Computed values

With DFT-LDA, we obtain for AgNi3N (space group Pm-3m, no. 221) (-1.5% biaxial strain parallel to (001)) an atomic volume of 10.2 Å^3/atom.

Calculations on ordered SnS0.5Se0.5Te (space group P3m1, no. 156) (-2% biaxial strain parallel to (0001)) with HSEsol yield a calculated electronic band gap of 0.00 eV.

With PET-OMAD-S (machine-learned potential), we obtain for M'-LuTaO4 (space group P2/c) an atomic volume of 12.5 Å^3/atom. When it is measured, the volume is 11.92 Å³/atom (diffraction).

Calculations on 8H-SiC (space group P63mc, no. 186) (at p = 2 GPa) with HISS yield a calculated electronic band gap of 3.18 eV. Experiment gives SiC (8H, P63mc) at ambient pressure a band gap of 2.86 eV (indirect, exciton gap).

With PET-OMat-S (machine-learned potential), we obtain for BaKP (space group F-43m, no. 216) a lowest q = 0 optical phonon frequency ν_opt (minus sign if imaginary) of 115.3 cm^-1.

Calculations on Ag2GeSTe2 (space group Cmc21, no. 36) with r2SCAN meta-GGA yield a calculated smallest direct gap of 0.442 eV.

Calculations on AlCuPdIr (space group F-43m, no. 216) with r2SCAN meta-GGA yield an atomic volume of 13.3 Å^3/atom.

With SG4, we obtain for Zn2Ag2Ca (space group I4/mmm, no. 139) (remark: without LO-TO splitting) a highest phonon wavenumber at q = 0 (without LO–TO splitting) of 217 cm^-1.

Calculations on Mo2Ge (space group P4/nmm, no. 129) with r2SCAN+SOC yield an atomic volume of 15.6 Å^3/atom.

Calculations on zinc-blende BeS (space group F-43m, no. 216) (+2% [001] uniaxial strain) with r2SCAN meta-GGA yield a density of 2.337 g/cm³, a mean nearest-neighbor separation of 2.117 Å, a minimum first-shell distance around S of 2.117 Å, a longest S–neighbour distance in the first coordination sphere of 2.117 Å and an average transverse strain of -0.539 %. When unstrained BeS (F-43m) is measured, the density is 2.4 g/cm³ (298 K).

With vdW-DF3-opt2, we obtain for Ni2NbSi3 (space group P-4m2, no. 115) (with the lattice vectors of VNi2Si3) a calculated electronic band gap of 0.00 eV.

With r2SCAN meta-GGA, we obtain for Mo2Ta3 (space group I4/mmm, no. 139) a density of states N(E) averaged over approximately EF ± 0.2 eV of 0.858 states/eV per atom.